First-principles data

Mg1 Se3 Zn2 in Cc
functional: r2SCAN+rVV10
volume: 23.6 Å³/atom

Co2As2O5 in C2/c
functional: r2SCAN+U
volume: 13.2 Å³/atom

Sc2GeTe in R-3m
functional: r²SCAN
volume: 23.4 Å³/atom

B1 F1 N2 Sr2 in Pnma
functional: r²SCAN
volume: 16.4 Å³/atom
measured: volume 16.40 Å³/atom (diffraction)